Calculated properties

compound; space group; case; theory; remark; result; expt.
triclinic GaSiGe2; P1; P1 configuration, 50% heteroatomic pairs; PBE+D3(BJ); doubtful: it includes the strain energy of another functional's geometry; energy relative to the ordered P2 structure -5.753 meV/atom; -
tetragonal scandium orthotantalate (ScTaO4); P-4m2; under 1.5 GPa pressure; MACE-MPA-0 (machine-learned potential); -; V/N 10.7 Å³/atom; -
monoclinic Li2CdGeO4; C2/m; -; DFT-PBEsol; -; lowest zone-centre optic mode frequency (negative when imaginary) 108.6 cm^-1; -
monoclinic Bi4AsO4Br; C2/m; (001) plane strained biaxially by -2%; SevenNet-l3i5 (machine-learned potential); -; "E_strain 4.579 meV/atom; mean in-plane stress σ∥ (positive = tensile) -1.846 GPa"; -
TaMoS4; P-6m2; -3.6% biaxial strain in the (0001) plane; DFT-PBE; -; electronic DOS in a window of about ±0.2 eV centered on the Fermi energy 0.387 states/eV per atom; -
cubic Laves phase Au2Bi; -; under 1 GPa pressure; TPSS; -; V/N 21.2 Å³/atom; Au2Bi (Fd-3m) at ambient pressure: volume = 20.87 Å³/atom (diffraction)
rhombohedral ordered GeS0.5Se0.5; R-3m; -; rev-vdW-DF2; without LO-TO splitting; top zone-centre optical mode 194 cm^-1; -
Cd2SnSiO6; R3; -; DFT-r2SCAN; -; "mass density 6.684 g/cm³; mean distance to the closest neighbouring atom 1.917 angstrom; unit-cell parameter a 5.211 angstrom; length of lattice vector c 14.82 angstrom; Cd-site bond length averaged over the 6 nearest neighbours 2.342 angstrom"; -
rhombohedral Li4CaCdGe2; R-3m; (0001) plane strained biaxially by +1%; DFT-PBE; -; V/N 18.3 Å³/atom; -
trigonal ordered CdSe0.75Te0.25; P3m1; uniaxially strained by +3% along [0001], zero transverse strain; PET-OMat-S+D3(BJ) (machine-learned potential); -; "E_strain 6.318 meV/atom; uniaxial tensile stress (negative in compression) 2.213 GPa"; -
PbHfS3; Pnma; -1% uniaxial strain along [010]; DFT-PBE; -; "longest S–neighbour distance in the first coordination sphere 2.725 angstrom; average Poisson strain 0.288 %"; -
Pt2MnGa; Fm-3m; -; DFT-PBEsol; -; net magnetic moment μ 1.02 μB per atom; -
orthorhombic ordered Au3Sn0.5Ge0.5; Pmm2; -; DFT-PBEsol; -; "mass density 15.94 g/cm³; mean distance to the closest neighbouring atom 2.868 angstrom; unit-cell parameter a 4.894 angstrom; b lattice parameter 5.825 angstrom; length of lattice vector c 5.017 angstrom; Au-site bond length averaged over the 12 nearest neighbours 2.935 angstrom"; -
tetragonal neodymium copper oxide (Nd2CuO4); I4/mmm; uniaxially strained by +4.5% along [100], zero transverse strain; PET-OMat-S (machine-learned potential); -; "E_strain 18.71 meV/atom; uniaxial tensile stress (negative in compression) 9.163 GPa"; -
monoclinic Hf3S4Se2; Cm; -; DFT (LDA); -; calculated band gap 0.50 eV; -
tetragonal NiAg2Al3; P4/mmm; -; DFT-PBE; -; V/N 15.1 Å³/atom; -
Sn2CuO3; P4/nmm; -; rev-vdW-DF2; -; E_f -1.15 eV atom⁻¹; -
trigonal InGaSSe; P3m1; (0001) plane strained biaxially by +1.5%; GLLB-SC; -; harmonic mean of the directional hole effective masses 0.284 m_0; -
Li2Ag; P6/mmm; -; WC; -; "electronic DOS in a window of about ±0.2 eV centered on the Fermi energy 0.363 states/eV per atom; mean Fermi velocity ⟨vF⟩ 7.957 10⁵ m/s; elastic modulus C12 25.79 GPa"; -
trigonal CrWN2; P-3m1; uniaxial [0001] strain of +2%; DFT-PBE; doubtful; "electronic DOS in a window of about ±0.2 eV centered on the Fermi energy 0.661 states/eV per atom; mean Fermi velocity ⟨vF⟩ 4.639 10⁵ m/s; E_strain 7.547 meV/atom; uniaxial tensile stress (negative in compression) 13.14 GPa"; -
monoclinic Ge4SSeTe2; Pm; under 3 GPa pressure; rev-vdW-DF2; -; V/N 23.3 Å³/atom; -
Ca6SiGeN2; Fm-3m; -; DFT-r2SCAN; -; "Poisson's ratio νH in the Hill approximation 0.224; longitudinal sound speed in the polycrystalline material 6.476 km s⁻¹; speed of sound (shear waves, polycrystal) 3.863 km s⁻¹; Debye temperature derived from elastic moduli 454.7 K"; -
orthorhombic Ba4MgZnAs4; I222; (001) plane strained biaxially by -2.25%; DFT-PBE; -; V/N 31.1 Å³/atom; -
rhombohedral ordered Hf0.8Zr0.2N; R-3m; -; DFT-PBE; -; V/N 11.7 Å³/atom; -
cristobalite-like boron orthophosphate; -; uniaxial [100] strain of +0.5%; DFT-r2SCAN; -; calculated minimum direct energy gap 8.431 eV; -
CsCl-type caesium auride; Pm-3m; under 6 GPa pressure; DFT-PBEsol; -; V/N 29.1 Å³/atom; CsAu (Pm-3m) at ambient pressure: volume = 38.71 Å³/atom (diffraction)
tetragonal HfVO4; I41md; -; MACE-MPA-0 (machine-learned potential); without LO-TO splitting; top zone-centre optical mode 761 cm^-1; -
trigonal Cu2InGaO4; P-3m1; -; DFT-r2SCAN; -; lowest zone-centre optic mode frequency (negative when imaginary) 44.48 cm^-1; -
tetragonal AuInO2; P4mm; -; PBE+D3; -; "electronic DOS in a window of about ±0.2 eV centered on the Fermi energy 0.601 states/eV per atom; mean Fermi velocity ⟨vF⟩ 2.245 10⁵ m/s"; -
trigonal Ga8Te3Se3S2; P3m1; -; HSE06@PBE; -; calculated band gap 0.82 eV; -
rhombohedral CoAg; R-3m; -; DFT-PBEsol; doubtful: it includes the strain energy of another functional's geometry; relative energy vs. the Cmmm polymorph -56.25 meV/atom; -
cubic Sc3BPb; Pm-3m; -; BLYP; without LO-TO splitting; top zone-centre optical mode 441 cm^-1; -